| Crystal | Symmetry | Functional | Result | measured |
|---|---|---|---|---|
| brannerite-type ZnV2O6 | C2/m | DFT (PBEsol) | density 4.477 g/cm³; mean distance to the nearest neighbour 1.743 Å; lattice constant a 9.234 Å; lattice constant b 3.489 Å; lattice constant c 6.544 Å; β of the conventional cell 112.1 ° | a = 9.245, b = 3.528, c = 6.573 Å (powder XRD, on the paper's own axes); ZnV2O6 (C2): density = 4.35 g/cm³ |
| CsCl-type RbI | Pm-3m | DFT (PBEsol) | density 4.275 g/cm³; mean distance to the nearest neighbour 3.770 Å; lattice constant a 4.353 Å; mean distance from the Rb site to its 8 nearest neighbours 3.770 Å | RbI (NaCl type, Fm-3m): density = 3.55 g/cm³ |
| ZrCrN2 | No. 123 | DFT (PBEsol) | density 6.774 g/cm³; mean distance to the nearest neighbour 2.176 Å; lattice constant a 3.106 Å; lattice constant c 4.351 Å; mean distance from the Cr site to its 6 nearest neighbours 2.189 Å | - |
| Mg3ZnS2Se2 | I4/mmm | DFT (PBE) | density 3.929 g/cm³; mean distance to the nearest neighbour 2.660 Å; lattice constant a 5.327 Å; lattice constant c 10.73 Å; mean distance from the Mg site to its 6 nearest neighbours 2.674 Å | - |